EAM (force field) run on Al3FeCo2Ni2 (I4mm), +1.6% uniaxial strain along [100] finished: volume = 12.8 Å³ per atom
SevenNet-0+D3(BJ) (machine-learned potential) run on monoclinic Ta2SbVO10 (Pm) finished: volume = 12.1 Å³ per atom
SevenNet-0 (machine-learned potential) run on MoFeGa (I4mm), +2.4% uniaxial strain along [001] (remark: doubtful: it relaxed to a cell whose proportions differ from the given one's by over 8%) finished: volume = 13.7 Å³ per atom
PBE run on calcite-type GaBO3 (R-3c) finished: volume = 8.9 Å³ per atom; vs lab value: volume = 8.53 Å³/atom (100 K, diffraction)
LDA run on SnZnO2 (Cm) finished: volume = 15.5 Å³ per atom
PET-OMat-S (machine-learned potential) run on trigonal Ge3Si5C4 (P3m1) finished: volume = 14.3 Å³ per atom
PET-OMat-S (machine-learned potential) run on rhombohedral TiBi2AlO6 (R-3) finished: volume = 11.9 Å³ per atom
SevenNet-0 (machine-learned potential) run on rhombohedral Hf8C5 (R-3m), +2% biaxial strain parallel to (0001) finished: volume = 15.6 Å³ per atom
r2SCAN run on rhombohedral Sn2HfSiO8 (R3m) finished: volume = 25.5 Å³ per atom
PET-OMAD-S (machine-learned potential) run on hexagonal SnTe (P6_3/mmc), wurtzite input cell finished: volume = 38.8 Å³ per atom; vs lab value: SnTe (Fm-3m): volume = 31.55 Å³/atom (diffraction)
MACE-MPA-0 (machine-learned potential) run on tetragonal SrTiO3 (P4mm), external pressure of 6 GPa finished: volume = 11.9 Å³ per atom; vs lab value: SrTiO3 (Pm-3m) at ambient pressure: volume = 11.91 Å³/atom (diffraction)
PBE run on L21 AuAgZn2 finished: volume = 16.0 Å³ per atom; vs lab value: volume = 15.60 Å³/atom (diffraction)
PBEsol run on rhombohedral ScAlO3 (R-3c) finished: volume = 9.4 Å³ per atom; vs lab value: ScAlO3 (Pnma): volume = 9.30 Å³/atom (293 K, diffraction)
rigid-ion Morse (force field) run on CaZnO2 (R3m) finished: volume = 14.9 Å³ per atom
r2SCAN run on tetragonal Ge3Si (P-4m2) finished: volume = 22.0 Å³ per atom
PET-MAD-S 1.6+D3(BJ) (machine-learned potential) run on orthorhombic Cs2HgS2 (Pbam) finished: volume = 36.4 Å³ per atom
PBE run on cubic In2NiSn (Fm-3m) finished: volume = 21.9 Å³ per atom
LAK run on trigonal Ti2Mo3Ni (P3m1) finished: volume = 16.0 Å³ per atom
BLYP+D3(BJ) run on tetragonal SiO2 (I4_1/amd) finished: volume = 8.8 Å³ per atom; vs lab value: SiO2 (P3221): volume = 12.56 Å³/atom (diffraction)
PBEsol run on CsSnI2Br perovskite (P4/mmm), +0.75% uniaxial strain along [100] finished: volume = 44.2 Å³ per atom
LDA run on tetragonal InLiO (P4/mmm), +1.6% biaxial strain parallel to (110) finished: volume = 12.9 Å³ per atom
PET-OMAD-S+D3(BJ) (machine-learned potential) run on monoclinic HfCl4 (P2/c) finished: volume = 25.4 Å³ per atom; vs lab value: volume = 27.35 Å³/atom (diffraction)
r2SCAN run on ScGa2Al3N6 (C2/m) finished: volume = 9.2 Å³ per atom
MACE-MPA-0 (machine-learned potential) run on hexagonal MgS (P6_3mc) finished: volume = 23.2 Å³ per atom; vs lab value: MgS (Fm-3m): volume = 17.61 Å³/atom (diffraction)
EAM (force field) run on monoclinic Co2Ni3Cu2 (Cm), +0.8% axial strain in the [001] direction finished: volume = 11.2 Å³ per atom
PBEsol run on hcp La finished: volume = 34.5 Å³ per atom; vs lab value: La (Fm-3m): volume = 37.03 Å³/atom (diffraction)
WC run on C1b NiMnSb finished: volume = 16.5 Å³ per atom; vs lab value: volume = 17.29 Å³/atom (diffraction)
PBE+rVV10L run on tetragonal SbGa2AlN4 (P-42m) finished: volume = 13.1 Å³ per atom
PBEsol run on CdSb2TiS6 (R3) finished: volume = 22.1 Å³ per atom
PET-OMAD-S (machine-learned potential) run on NiAs-type NiBi, -1% axial strain in the [0001] direction finished: volume = 18.8 Å³ per atom
PBEsol run on SnSi3O8 (C2), +1.5% biaxial strain in the (001) plane finished: volume = 16.1 Å³ per atom
optB88-vdW run on 1T-PtSe2, +2.4% biaxial strain parallel to (0001) (remark: doubtful: it relaxed to a cell whose proportions differ from the given one's by over 8%) finished: volume = 22.2 Å³ per atom; vs lab value: unstrained PtSe2 (P-3m1): volume = 20.18 Å³/atom (diffraction)